Compound & Space group & System & Functional & Remark & Result & experiment \\
\hline
GaPtCoTi & No. 119 & - & MACE-MPA-0 (machine-learned potential) & - & heat of formation -0.67 eV/atom & - \\
Ca$_{2}$H$_{3}$Br & No. 164 & - & HSE06 hybrid DFT & - & calculated smallest direct gap 2.860 eV & - \\
LiAgGa2S4 & I-42m & +1.2% biaxial strain in the (001) plane & r2SCAN meta-GGA & - & E(ε) − E(0) 1.660 meV atom⁻¹; ⟨σ$_{∥}$⟩ (tension positive) 1.054 GPa & - \\
NiRhIrHf & No. 47 & - & DFT (PBEsol) & - & volume 14.2 Å3/atom & - \\
chalcopyrite MgSiP2 & I-42d & +2% uniaxial strain along [100] & HSE06 hybrid DFT & - & calculated smallest direct gap 1.923 eV & unstrained MgSiP2 (chalcopyrite, I-42d): band gap = 2.34 eV (UV-vis-NIR transmittance) \\
Li$_{2}$GeN$_{2}$ & No. 139 & - & DFT-LDA & - & heat of formation -0.30 eV/atom & - \\
BiAlZn$_{2}$O$_{6}$ & No. 146 & - & DSH & - & calculated band-gap energy 3.39 eV & - \\
V$_{4}$NbZr$_{3}$Ge$_{4}$ & No. 107 & - & PET-MAD-S 1.6 (machine-learned potential) & - & G$_{Hill}$ 54.98 GPa; Young's modulus (Voigt–Reuss–Hill average) 146.3 GPa; elastic stiffness constant C$_{11}$ 298.8 GPa; elastic stiffness constant C$_{12}$ 39.20 GPa; elastic stiffness constant C$_{13}$ 81.66 GPa; elastic stiffness constant C$_{33}$ 292.8 GPa & - \\
CsCl-type IrY & - & - & HSE06 hybrid DFT & doubtful & calculated band-gap energy 0.33 eV & - \\
Mo & No. 66 & - & PET-OMat-S (machine-learned potential) & - & volume 16.1 Å3/atom & Mo (Im-3m): volume = 15.58 Å³/atom (diffraction) \\
NiYAs & No. 194 & - & DFT-LDA & - & lowest q = 0 optical phonon frequency ν$_{opt}$ (minus sign if imaginary) 34.22 1/cm & - \\
Al$_{2}$GaSb$_{3}$ & No. 119 & at 1 gigapascals & HSE06 hybrid DFT & - & calculated smallest direct gap 1.443 eV & - \\
Pb$_{2}$Sn$_{2}$CGe$_{3}$ & No. 25 & - & DFT (PBEsol) & - & Debye temperature Θ$_{D}$ from the average sound velocity 210.6 K & - \\
CuPt-ordered GaInP$_{2}$ & No. 160 & - & r²SCANh & - & calculated band-gap energy 1.59 eV & band gap = 1.85 eV (CuPt-ordered, 298 K, ordered alloy, smallest gap observed) \\
TiAu2Cu & P4mm & - & MS-PBEl & - & total magnetic moment per atom 0.24 μB per atom & - \\
Cu$_{2}$Zr$_{2}$GeSiP$_{2}$ & No. 115 & - & OFR2 & - & near-Fermi-level density of states (DOS, window half-width ≈ 0.2 eV) 0.147 states/eV per atom & - \\
Sr$_{2}$SeS$_{2}$ & No. 12 & using the Ba$_{2}$SeS$_{2}$ cell parameters & DFT (PBEsol) & - & lowest q = 0 optical phonon frequency ν$_{opt}$ (minus sign if imaginary) 32.81 1/cm; relative permittivity ε$_{r}$ (electronic contribution, averaged over directions) 6.100; zero-frequency electronic refractive index (directional average) 2.470 & - \\
Ta3Cr & Immm & on the lattice of V3Cr & HSE06 hybrid DFT & - & near-Fermi-level density of states (DOS, window half-width ≈ 0.2 eV) 0.521 states/eV per atom; mean Fermi velocity ⟨v$_{F}$⟩ 6.808 10⁵ m/s & - \\
AlGa$_{2}$CuLa & No. 119 & using the LaAgGa$_{2}$Al cell parameters & DFT (PBEsol) & - & 300 K lattice-scattering resistivity in the basal plane 20.68 uOhm cm; 300 K lattice-scattering resistivity along c 38.90 uOhm cm; electron-phonon coupling constant λ 0.327; electron mean free path (EMFP) at 300 K 9.671 nm & - \\
ZrMgN$_{2}$ & No. 166 & (0001)-plane biaxial strain: -2% & DFT (PBEsol) & - & volume 11.0 Å3/atom & - \\
AgNaTe & No. 194 & - & SevenNet-0 (machine-learned potential) & - & volume 27.5 Å3/atom & - \\
Sc2GeSe & P63/mmc & on the lattice of Sc2GeTe & r2SCAN meta-GGA & - & near-Fermi-level density of states (DOS, window half-width ≈ 0.2 eV) 0.131 states/eV per atom & - \\
ZnLi$_{2}$GeTe$_{4}$ & No. 82 & - & PET-OMat-S (machine-learned potential) & - & lowest q = 0 optical phonon frequency ν$_{opt}$ (minus sign if imaginary) 42.08 1/cm & - \\
PtS$_{2}$Cl$_{2}$ & No. 12 & uniaxial strain ε = +1.6% along [010] & HSE06+D3 & - & distance from S to its farthest first-shell neighbor 2.061 Å; strain averaged over the two transverse directions -0.426 % & - \\
ZrGeO$_{4}$ & No. 141 & (001)-plane biaxial strain: +0.5% & r2SCAN meta-GGA & - & volume 11.9 Å3/atom & unstrained ZrGeO4 (I41/a): volume = 10.41 Å³/atom (diffraction) \\
V$_{2}$Se$_{3}$ & No. 167 & - & DFT (PBEsol) & not the ground state; doubtful & heat of formation -0.70 eV/atom & - \\
NbTiHfN$_{3}$ & No. 107 & - & DFT-LDA & - & near-Fermi-level density of states (DOS, window half-width ≈ 0.2 eV) 0.362 states/eV per atom & - \\
Al4AsSbBi2 & P2/m & at 0.5 GPa & PET-MAD-S 1.6 (machine-learned potential) & - & lowest q = 0 optical phonon frequency ν$_{opt}$ (minus sign if imaginary) 27.61 1/cm & - \\
D019 MoRh3 & P63/mmc & - & DFT (PBEsol) & - & heat of formation -0.28 eV/atom & - \\
Sc2Au2CdCu & I4/mmm & - & HSE06 hybrid DFT & - & lowest q = 0 optical phonon frequency ν$_{opt}$ (minus sign if imaginary) 36.84 1/cm & - \\
Ba4AsBrCl4 & Cm & - & optB86b-vdW & doubtful: it includes the strain energy of another functional's geometry & heat of formation -2.35 eV/atom & - \\
Na2CaSnBr6 & R3 & - & r2SCAN meta-GGA & - & electron band mass 1.29 mₑ & - \\